First-principles data

When CaO2 [Immm] is calculated with r²SCAN, the net moment is 0.00 μB/atom. We ran GGA-PBE on MnFeF6 [P21/c] and found that its energy of formation is -2.29 eV/atom. We ran HSE on LiCN (lithium cyanide) [P63mc] and found that its net moment is 0.00 μB/atom. We ran r²SCAN on MnHg2Tl2 [C2/m] and found that its net moment is 0.00 μB/atom. When B1 silver chloride is calculated with HSEsol, the energy of formation is -0.58 eV/atom. As measured, AgCl (Fm-3m) has a formation enthalpy of -127.1 kJ/mol (298 K). When MnB2 (manganese diboride) [R-3m] is calculated with r²SCAN, the largest atomic moment is 2.10 μB, the magnetisation is 0.00 T, the size of the spin polarisation at Fermi level is 0.0 % and the lead of parallel spins over the best other order is -136 meV per magnetic atom. Experimentally, MnB2 (P6/mmm) has an ordered moment of 2.6 μB (for Mn, 77 K) and a saturation moment per atom of 0.19 μB (per Mn atom, corrected for Mn3B4 impurity). We ran r²SCAN on CdZnF4 [I41/amd] and found that its energy of formation is -2.46 eV/atom. We ran r²SCAN on TlYb2F6 [I-42m] and found that its energy of formation is -3.66 eV/atom. We ran r²SCAN+rVV10 on La2NBr2 [R-3m] and found that its net moment is 0.00 μB/atom. When RbIn2SbO6 [P1] is calculated with r²SCAN, the bulk modulus is 52 GPa. We ran r²SCAN+rVV10 on TlAuS [Imma] and found that its energy of formation is -0.11 eV/atom. We ran r²SCAN+rVV10 on Hg3TcO6 [P-1] and found that its volume is 17.4 Å³/atom. We ran DD-r²SCANH with spin-orbit coupling on CsRbF2 [R-3m] and found that its theoretical band gap is 10.60 eV. When Na3Cr2Ti3O10 [P2/m] is calculated with r²SCAN+U, the largest atomic moment is 2.76 μB, the magnetisation is 0.00 T and the lead of parallel spins over the best other order is -112 meV per magnetic atom. When TlFeSe2 [C2/m] is calculated with HSE, the theoretical least direct gap is 1.99 eV. We ran r²SCAN on Ba3Al2Ge3 [P-62m] and found that its theoretical band gap is 0.00 eV. We ran r²SCAN on CoV2O6 (cobalt metavanadate) [C2] and found that its density is 2.17 g/cm³, its energy above competing phases is 51 meV/atom and its cohesive energy is 5.65 eV/atom. We ran r²SCAN+rVV10 on HfOS (hafnium oxysulfide) [P3m1] and found that its energy of formation is -2.63 eV/atom. We ran r²SCAN+U on V2SiO6 [Fdd2] and found that its energy of formation is -2.58 eV/atom. We ran GGA-PBE on CeEuPt2 [Fm-3m] and found that its largest atomic moment is 6.66 μB, its magnetisation is 0.98 T, its size of the spin polarisation at Fermi level is 78 % and its lead of parallel spins over the best other order is 1 meV per magnetic atom. We ran r²SCAN on NaCu3CrS4 [P-43m] and found that its density is 3.75 g/cm³, its energy above competing phases is 73 meV/atom and its cohesive energy is 3.76 eV/atom. We ran r²SCAN+rVV10 on AgHgTeCl [P4/nmm] and found that its theoretical band gap is 0.11 eV. We ran HSE on NaAl(CN2)2 [R-3m] and found that its theoretical least direct gap is 5.46 eV, its density is 2.52 g/cm³ and its energy above competing phases is 105 meV/atom. We ran r²SCAN on BaO (barium oxide) [R3m] and found that its energy of formation is -2.73 eV/atom. In the lab, BaO (Fm-3m) shows a formation enthalpy of -2.869 eV/atom (298 K). We ran r²SCAN on ScZnAl [Cmcm] and found that its density is 4.42 g/cm³, its cohesive energy is 3.50 eV/atom and its states at Fermi level is 0.69 per eV per atom. When OsIrB2 [Imm2] is calculated with r²SCAN, the shear modulus is 157.4 GPa and the Young's modulus is 411 GPa. When IrSeBr [P-3m1] is calculated with r²SCAN, the energy of formation is -0.37 eV/atom. When NaFeS2 [R3m] is calculated with r²SCAN, the theoretical least direct gap is 0.61 eV. When TlCaF5 [P4/mmm] is calculated with r²SCAN, the net moment is 0.00 μB/atom. When EuIBr [P3m1] is calculated with r²SCAN+U, with Eu²⁺ and U = 5 eV, the position of the lowest empty 4f level by r2SCAN+U is 11.1 eV and the position of the highest filled 4f level by r2SCAN+U is 0.7 eV. When Cs2SnAs2 [Ibam] is calculated with r²SCAN, the volume is 40.5 Å³/atom. Measurements on Cs2SnAs2 (Ibam) find a volume of 39.40 Å³/atom (diffraction). We ran r²SCAN on B2O3 [Cc] and found that its net moment is 0.00 μB/atom.